compound  space group  case  functional  remark  result  experimental value
chalcopyrite ZnGeAs2  -  -  DFT (r2SCAN)  -  volume 23 Å³ per atom  volume 22.40 Å³/atom (diffraction)
AlGa3P2As2 (11-20)  R3m  9.8 Å film  DFT (LDA)  -  VBM depth below vacuum 5.3 eV  -
Hf2CN  P4/mmm  B_{C}, 12.5% B  rev-vdW-DF2  -  N(E) within ~0.4 eV of EF 0.200 states/eV per atom  -
HfZrN2  P4/mmm  -  PET-MAD-S 1.6 (machine-learned potential)  -  bulk elastic modulus 218 GPa  -
Li2Bi2Se3S  Imm2  (100) surface, 5.6 Å film  DFT (LDA)  -  γ_surf 0.3 J/m2  -
Ni (111)  -  7.9 Å film  DFT (PBEsol)  doubtful: it includes the strain energy of another functional's geometry  γ_surf 2.3 J/m2  Ni (Fm-3m): mean surface energy 2.385 J/m² (high temperature, printed temperature unit doubtful)
hexagonal ZnTe  P63mc  v_{Zn}^×, 36-atom cell, Zn-rich  DFT (PBE)  -  formation enthalpy 2.2 eV  -
Sn2Pb2Pd (100)  P2/c  12.0 Å film  PET-MAD-S 1.6 (machine-learned potential)  -  γ_surf 0.3 J/m2  -
V2Nb4C3 (110)  C2/m  9.0 Å film  MACE-MPA-0 (machine-learned potential)  -  γ_surf 2.7 J/m2  -
GaInSe2  P-3m1  -  PET-OMat-S+D3(BJ) (machine-learned potential)  without LO-TO splitting  top zone-centre optical mode 260 cm-1  -
PdNiSi2  Pmn21  neutral Ni vacancy, 32-atom cell  DFT (PBEsol)  -  N(E) within ~0.4 eV of EF 0.287 states/eV per atom  -
WSiC2  P63mc  -  MACE-MPA-0 (machine-learned potential)  -  volume 12 Å³ per atom  -
Sb2Te3  R-3m  free-standing 2D crystal, 1 layer  vdW-DF-cx  -  electron affinity χ 4.2 eV  -
AlGa3Sb2As2  P-4m2  Be_{Al}, 1 in 4  MACE-MPA-0 (machine-learned potential)  -  ΔE_sub 0.5 eV  -
Au5Sb  R32  v_{Sb}^×, 24-atom cell, Sb-rich  PET-OMAD-S (machine-learned potential)  -  formation enthalpy 0.7 eV  -
BN  P-6m2  free-standing 2D crystal, 2 layers  r²SCAN+rVV10  doubtful  electron affinity χ 1.0 eV  BN (cubic, F-43m): electron affinity -0.3 eV